Simulation summary

| Crystal | Symmetry | Method | Remark | Volume per atom [Å3/atom] | experiment |
|---|---|---|---|---|---|
| ordered MgSi₀.₇₅Ge₀.₂₅N₂ | P1 | PET-MAD-S 1.6 (machine-learned potential) | - | 10.9 | - |
| wurtzite AlSb | P6₃mc | DFT (PBE) | - | 30.2 | AlSb (F-43m): volume = 28.86 Å³/atom (diffraction) |
| 1T-TiSe2 | P-3m1 | r2SCAN+D3(BJ)-ATM | - | 22.0 | volume = 21.60 Å³/atom (diffraction) |
| ordered Cs₀.₅Rb₀.₅TlBi₂O₄ | C2 | DFT-LDA | doubtful: it relaxed to a cell whose proportions differ from the given one's by over 8% | 20.7 | - |
| SbAsTa2O8 | P1 | MACE-MPA-0 (machine-learned potential) | - | 13.8 | - |
| Ga4Se3Te3 | Cm | PBE+D3(BJ) | - | 24.4 | - |
| cubic SnSrO₃ | Pm-3m | revPBE | - | 14.4 | SnSrO3 (Pnma): volume = 13.13 Å³/atom (diffraction) |
| ordered Al₀.₅Ga₀.₅P | P-4m2 | GFN1-xTB (tight binding) | - | 21.9 | - |
| ferroelectric TaLiO₃ | - | r2SCAN meta-GGA | - | 10.5 | volume = 10.57 Å³/atom (293 K, diffraction) |
| ordered Mg₀.₂₅Zn₀.₇₅I₂ | P-3m1 | PET-MAD-S 1.6+D3(BJ) (machine-learned potential) | - | 32.0 | - |
| WNbTa₂O₈ | P-1 | DFT (PBEsol) | - | 11.5 | - |
| NiBe | Pm-3m | DFT (PBEsol) | - | 8.6 | - |
| CdCl2-type MgCl₂ | - | PBE+D3(BJ) | - | 22.1 | volume = 21.88 Å³/atom (diffraction) |
| chalcopyrite-type SnZnSb₂ | - | DFT (PBEsol) | - | 30.8 | - |
| PbSiCTe | R3m | r2SCAN+rVV10 | - | 26.6 | - |
| Sb₂Se₂Te | R-3m | PBE+D3(BJ) | - | 27.7 | Sb2Se2Te (R3m): volume = 28.79 Å³/atom (diffraction) |